Formula & Space group & Case & Functional & Remark & V/N [A^3/atom] & measured \\
\hline
AgCoSe2 & C2/m & - & HSE06 & - & 20.1 & - \\
Ga₅Al₂SbAs₆ & R3m & uniaxial strain ∥ [112̄0]: +3% & MACE-MPA-0 (machine-learned potential) & - & 24.7 & - \\
GaAl3Sb2As2 & Pmm2 & - & LDA & - & 25.2 & - \\
B3 beryllium sulphide & - & under biaxial strain of +2% in the (110) plane & PBEsol & - & 14.6 & - \\
CaSi₂Al₂ & P4/nmm & - & r2SCAN & - & 19.9 & CaSi2Al2 (P-3m1): volume 21.11 Å³/atom (diffraction) \\
ordered Sn₀.₅Ge₀.₅S₂ & Cmmm & - & HSEsol & - & 20.9 & - \\
Pd3FeCu2 & P4/mmm & - & r2SCAN & - & 13.5 & - \\
ScFeO₃ & Amm2 & - & CHGNet 0.3.0 (machine-learned potential) & not the ground state & 13.4 & - \\
Cu₃Zn₅ & Cmmm & - & MACE-MPA-0 (machine-learned potential) & - & 13.3 & - \\
TiRu₇ & Fm3̄m & - & BLYP & - & 14.7 & - \\
ordered GaTe₀.₂₅Se₀.₂₅S₀.₅ & Cm & - & PET-OMAD-S+D3(BJ) (machine-learned potential) & - & 23.2 & - \\
HfAg₅ & P4/mmm & under biaxial strain of +2% in the (001) plane & mBEEF & - & 18.1 & - \\
rhombohedral potassium niobium oxide & - & - & vdW-DF2 & - & 14.0 & KNbO3 (P4mm): volume 12.98 Å³/atom (diffraction) \\
Pd₂InCu₃ & P4/mmm & - & HISS & - & 14.5 & - \\
ordered Cd₀.₂Zn₀.₈S₀.₆Te₀.₄ & R3m & under 2 GPa pressure & WC & - & 23.4 & - \\
Sc₂P & P4/nmm & - & vdW-DF-cx & - & 18.2 & - \\
Zr₄TiAg & P4/mmm & - & PET-OMat-S (machine-learned potential) & - & 21.2 & - \\
LiGeN & P6₃mc & - & PBEsol & - & 11.9 & - \\
BaMg2SeS2 & Immm & -1.5% uniaxial strain along [001] & r2SCAN & - & 24.0 & - \\
ordered Mg₀.₂₅Zn₀.₇₅S₀.₅Se₀.₅ & R3m & uniaxial strain ∥ [0001]: -0.5% & r2SCAN+D3(BJ) & - & 21.5 & - \\
YScIn₂N₄ & I4̄m2 & under biaxial strain of +4.5% in the (001) plane & MS0 & - & 13.7 & - \\
MoTiSiGe3 & C2 & -1.5% biaxial strain in the (010) plane & PBEsol & - & 14.5 & - \\
Cu₂ZnCl₄ & P4̄2m & - & PET-OMat-S+D3(BJ) (machine-learned potential) & - & 20.8 & - \\
CaZnMg₂O₄ & Pmm2 & - & MS-PBEl & - & 10.9 & - \\
LaYPdCu & Amm2 & - & HSE06 & - & 24.1 & - \\
Rb2AcYTe4 & P2/m & - & r2SCAN+SOC & - & 40.8 & - \\
Sc2O2Te & P-3m1 & - & HSE06 & - & 15.8 & - \\
WPtCu & I4mm & - & MACE-MPA-0 (machine-learned potential) & - & 14.4 & - \\
IGZO & R3m & uniaxial strain ∥ [112̄0]: -4.5% & optPBE-vdW & - & 12.0 & - \\
HfTiNbGa & Cmm2 & - & PET-OMAD-S (machine-learned potential) & - & 17.4 & - \\
Bi3Sb3WO12 & R3 & - & r2SCAN & - & 15.9 & - \\
V2MoFe & Fm-3m & - & PBEsol & - & 12.6 & - \\